Calculated properties

trigonal Ba$_{3}$ZnNb$_{2}$O$_{9}$ [P-3m1]; DD-r2SCANH with spin-orbit coupling; computed band gap 5.08 eV
orthorhombic La$_{3}$Ni$_{2}$Si$_{3}$ [Cmcm]; r²SCAN; formation energy -0.72 eV per atom
triclinic Ca$_{3}$Bi$_{2}$V$_{3}$O$_{14}$ [P-1]; r²SCAN; bulk modulus 67 GPa
CuCrTeO6 [P42nm]; HSE06 (remark: without scattering by spins); lattice thermal conductivity along a at 300 K by the Boltzmann equation in HSE06 26.82 W/(m K); lattice thermal conductivity along b at 300 K by the Boltzmann equation in HSE06 26.82 W/(m K); lattice thermal conductivity along c at 300 K by the Boltzmann equation in HSE06 33.84 W/(m K); mean lattice thermal conductivity with one isotope of each element at 300 K by the Boltzmann equation in HSE06 30.12 W/(m K); lattice thermal conductivity in its best direction at 300 K by the Boltzmann equation in HSE06 33.84 W/(m K)
cubic CaZn$_{3}$Ti$_{4}$O$_{12}$ [Im-3]; r2SCAN+U; computed band gap 2.55 eV
cubic Zn$_{3}$BeTe$_{4}$ [P-43m]; HSE06; computed least direct gap 2.73 eV
molybdite (MoO$_{3}$); r2SCAN+D4; lattice thermal conductivity along a at 300 K by the Boltzmann equation in r2SCAN 2.11 W/(m K); lattice thermal conductivity along b at 300 K by the Boltzmann equation in r2SCAN 11.30 W/(m K); lattice thermal conductivity along c at 300 K by the Boltzmann equation in r2SCAN 9.31 W/(m K); share of the heat-carrying phonons' scattering that is by four-phonon collisions at 300 K by the Boltzmann equation in r2SCAN 12.0 %; free path beyond which half of the heat is carried at 300 K by the Boltzmann equation in r2SCAN 13.8 nm; mean lattice thermal conductivity with one isotope of each element at 300 K by the Boltzmann equation in r2SCAN 7.65 W/(m K)
tetragonal MgNiIn$_{4}$ [I4/mcm]; r2SCAN+rVV10; volume 20.9 Å³ per atom
Y4TiN5 [I4/mmm], (110) surface; r²SCAN; surface energy 0.89 J/m²
rhombohedral Y$_{3}$N$_{2}$ [R-3m]; r2SCAN+rVV10, with independent particles; film's extinction coefficient k at 365 nm 0.89; film's refractive index n at 365 nm 2.30
orthorhombic LaCrOTe$_{2}$ [Pnma]; HSE06; computed band gap 0.68 eV
tetragonal TiNbN$_{2}$ [P4/mmm]; r²SCAN; formation energy -1.52 eV per atom
rhombohedral Ag$_{2}$GeTeO$_{6}$ [R3]; r2SCAN with the gap of HSE06, with independent particles; highest principal long-wave refractive index 2.02; energy of the single oscillator that stands for its dispersion 7.5 eV
orthorhombic CoNiCuGe$_{2}$ [Pmma]; r²SCAN; density 8.52 g/cm³; energy above competing phases 24 meV/atom; cohesive energy 4.33 eV/atom; states at Fermi level 0.41 per eV per atom
orthorhombic Zn$_{2}$AsN$_{3}$ [Cmc2$_{1}$], temperature: 300, mass of: As, mass: 31.0; Boltzmann equation in r2SCAN, with As's mass set to 31; share of the lattice thermal conductivity that is tunnelling between modes at 300 K by the Boltzmann equation in r2SCAN, with one element's mass changed 0.46 %; share of the heat-carrying phonons' scattering that is by four-phonon collisions at 300 K by the Boltzmann equation in r2SCAN, with one element's mass changed 5.6 %; free path beyond which half of the heat is carried at 300 K by the Boltzmann equation in r2SCAN, with one element's mass changed 409.7 nm; lattice thermal conductivity along a at 300 K by the Boltzmann equation in r2SCAN, with one element's mass changed 34.28 W/(m K); lattice thermal conductivity along b at 300 K by the Boltzmann equation in r2SCAN, with one element's mass changed 32.23 W/(m K); lattice thermal conductivity along c at 300 K by the Boltzmann equation in r2SCAN, with one element's mass changed 37.20 W/(m K)
tetragonal Y$_{2}$BC$_{2}$ [I4/mmm]; r²SCAN; formation energy -0.59 eV per atom
tetragonal Cd$_{4}$ZnTe$_{5}$ [I-4], temperature: 300; Boltzmann equation in r2SCAN; mean lattice thermal conductivity at 300 K by the Boltzmann equation in r2SCAN 4.51 W/(m K); lattice thermal conductivity in its worst direction at 300 K by the Boltzmann equation in r2SCAN 4.24 W/(m K); ratio of the best direction's lattice thermal conductivity to the worst's at 300 K by the Boltzmann equation in r2SCAN 1.10; mean width of the phonons, as a share of their frequency, in r2SCAN at 300 K 2.0 %
Cs2TlRuF6 [Fm-3m]; r²SCAN; volume 20.0 Å³ per atom
tetragonal PbVO$_{3}$, temperature: 300; Boltzmann equation in PET-OMat, on a structure that the potential relaxed and DFT didn't; mean width of the phonons, as a share of their frequency, at 300 K by the Boltzmann equation in a learned potential 2.59 %; share of the lattice thermal conductivity that is tunnelling between modes at 300 K by the Boltzmann equation in a learned potential 3.22 %; share of the heat-carrying phonons' scattering that is by four-phonon collisions at 300 K by the Boltzmann equation in a learned potential 11.4 %; free path beyond which half of the heat is carried at 300 K by the Boltzmann equation in a learned potential 41.4 nm
monoclinic Y$_{3}$NiGe$_{3}$ [C2/m]; r²SCAN; resistivity at 300 K of a square wire 8 nm wide in r2SCAN, with any correction for spin-orbit coupling 100.0 μΩ cm; Drude lifetime of the electrons at 300 K in r2SCAN, with any correction for spin-orbit coupling 9.5 fs; phonon-limited resistivity at 77 K by Ziman's formula in r2SCAN, with any correction for spin-orbit coupling 14.96 μΩ cm; plasma energy in r2SCAN 2.40 eV; rise of the phonon-limited resistivity with temperature at 300 K in r2SCAN, with any correction for spin-orbit coupling 0.356 % per K; ratio of the highest to the lowest resistivity by direction in r2SCAN, with any correction for spin-orbit coupling 1.36
hexagonal ZrMn$_{2}$ [P6$_{3}$/mmc]; r²SCAN; bulk modulus 85 GPa [observed: bulk modulus = 150 GPa (powder, high-pressure X-ray diffraction)]
MoTe2 [P63/mmc], start: r²SCAN; G₀W₀@r2SCAN; least direct gap by G0W0 from r2SCAN 1.34 eV; excess of the least direct gap over the band gap by G0W0 from r2SCAN 0.54 eV [observed: smallest direct gap = 1.06 eV (roughly, as the A exciton's energy, at an unstated temperature, by spectroscopic ellipsometry, on exfoliated multilayer flakes)]
monoclinic In$_{6}$Se$_{7}$ [P2$_{1}$/m], temperature: 600, bands: hse06, doping: 19; Boltzmann transport at a constant relaxation time (r2SCAN's bands fitted to HSE06's, with spin-orbit coupling); Seebeck coefficient with 10¹⁹ holes per cm³ at 600 K from the bands alone 265 μV/K; conductivity mass with 10¹⁹ holes per cm³ at 600 K 0.46 mₑ; complexity factor with 10¹⁹ holes per cm³ at 600 K 0.9; peak power factor with holes at 600 K for 10 fs 6.7 μW/(cm K²); peak power factor with holes at 600 K for 10 fs along the best axis 10.8 μW/(cm K²); ratio of the best axis's peak power factor with holes at 600 K to the worst axis's at that doping 18.1
LaCuTeS [P21/c]; HSE06; computed band gap 1.04 eV
In4Te3 [Pnnm], (120) surface; r2SCAN+rVV10; surface energy 0.45 J/m²
AgAl5S8 [P-4]; r²SCAN; formation energy -1.12 eV per atom
MgHgTe2 [I-42d]; r²SCAN; computed least direct gap 1.21 eV
trigonal Zr$_{2}$CoCuSn$_{2}$ [P3m1]; r²SCAN; transmittance of daylight through a film 200 nm thick 0.00 %; plasmonic quality −ε1/ε2 at 555 nm 0.00; reflectance at 555 nm 49 %; contrast of the reflectance between polarisations at 555 nm 9 points
monoclinic ZrFe$_{3}$Ge$_{2}$(101) slab [P2$_{1}$/m]; r²SCAN; surface energy 1.77 J/m²
NaTl-type NaIn; r²SCAN; shear modulus 17 GPa; Young's modulus 43 GPa
monoclinic La$_{2}$O$_{2}$(O$_{2}$) [C2/m]; r2SCANh; computed band gap 4.90 eV
orthorhombic Cd$_{3}$Ti$_{2}$O$_{7}$ [Cmc2$_{1}$]; an optimally tuned hybrid (PBE-based); tuned share of exact exchange at short range 20.9 %; spread of the Wannier function that it's tuned on 1.72 Å²